* HfSn3S7Se (space group P3m1, trigonal): LDA average electron effective mass 0.51 m0
* BaHgBiH (space group P4/nmm, tetragonal): LDA (remark: without LO-TO splitting) highest Γ-point phonon frequency 672 1/cm
* Rb2SrCd2O4 (space group C2/m, monoclinic): r2SCAN (remark: doubtful) hole effective mass (harmonic mean over directions) 1.730 m0
* C15 TiCo2 (space group Fd-3m), +3% biaxial strain in the (110) plane: LDA lowest zone-centre optic mode frequency (negative when imaginary) -88.63 1/cm
* Pt4AgTiCu4 (space group Pmmm, orthorhombic): EAM (force field) (remark: doubtful: it relaxed to a cell whose proportions differ from the given one's by over 8%; without LO-TO splitting) highest Γ-point phonon frequency 263 1/cm
* MgTeO4 (space group I-4, tetragonal): HISS theoretical smallest direct gap 6.263 eV, Voigt–Reuss–Hill shear modulus 7.27 GPa, E_VRH 17.69 GPa, elastic tensor component C11 27.93 GPa, elastic tensor component C12 -5.18 GPa, elastic tensor component C13 7.27 GPa
* MgCd3S3Se (space group P3m1, trigonal), 4 GPa: HSE03 (remark: without LO-TO splitting) highest Γ-point phonon frequency 343 1/cm
* Hf3Al2B4 (space group R32), -1.6% uniaxial strain along [1-100]: HSE06 DOS within ~0.2 eV of EF 0.109 states/eV per atom, E(ε) − E(0) 3.102 meV/atom, uniaxial tensile stress (negative in compression) -5.116 GPa
* TiMo3Ru4 (space group P-6m2): MACE-MPA-0 (machine-learned potential) (remark: without LO-TO splitting) highest Γ-point phonon frequency 172 1/cm
* ZrNbCSn (space group P-3m1, trigonal): PET-MAD-S 1.6 (machine-learned potential) lowest zone-centre optic mode frequency (negative when imaginary) 59.78 1/cm
* ScHfGe4 (space group Pm): HSE12s theoretical energy band gap 0.00 eV
* Ba2CaO3 (space group C2/c, monoclinic), +3.6% [001]/[010] shear strain: PBEsol lowest zone-centre optic mode frequency (negative when imaginary) 42.51 1/cm, relative permittivity εr (electronic contribution, averaged over directions) 4.072, zero-frequency electronic refractive index (directional average) 2.018
* C11b MoGe2, [100] axis strained uniaxially by -1.2%: PET-MAD-S 1.6 (machine-learned potential) (remark: without LO-TO splitting) highest Γ-point phonon frequency 251 1/cm
* Sn3As4 (space group I-43d, cubic): HSE06 theoretical smallest direct gap 0.532 eV
* BaMg2Bi2O8 (space group R-3): PET-OMat-S+D3(BJ) (machine-learned potential) Voigt–Reuss–Hill shear modulus 30.15 GPa, E_VRH 75.94 GPa, elastic tensor component C11 133.1 GPa, elastic tensor component C12 55.54 GPa, elastic tensor component C13 21.41 GPa, elastic tensor component C33 60.86 GPa
* GaVO4 (space group P2/c, monoclinic): WC average volume per atom 9.7 Å^3/atom
* VHf2S3Se3 (space group P3m1, trigonal): optB88-vdW DOS within ~0.2 eV of EF 0.237 states/eV per atom, near-EF spin polarization 79.86 %, largest atomic spin magnetic moment 1.236 Bohr magnetons
* Na2PbI4 (space group Cmmm): HSE06 theoretical smallest direct gap 3.787 eV
* CsCl-type LiHg (space group Pm-3m): LDA average volume per atom 16.6 Å^3/atom [measured: volume = 17.76 Å³/atom (diffraction)]
* Ba3CaFe2O9 (space group P-3m1, trigonal): HSE06 (remark: not the ground state) theoretical energy band gap 1.08 eV
* PtGeTe (space group Pmn2_1, orthorhombic): HISS+SOC theoretical energy band gap 0.00 eV
* PtB2O4 (space group C2/c, monoclinic): SevenNet-l3i5 (machine-learned potential) average volume per atom 9.2 Å^3/atom
* Cs3RbSb2F10 (space group Amm2, orthorhombic): r2SCAN average volume per atom 20.7 Å^3/atom
* RuO4 (space group C2/c, monoclinic), 1.5 GPa: BEEF-vdW average volume per atom 16.2 Å^3/atom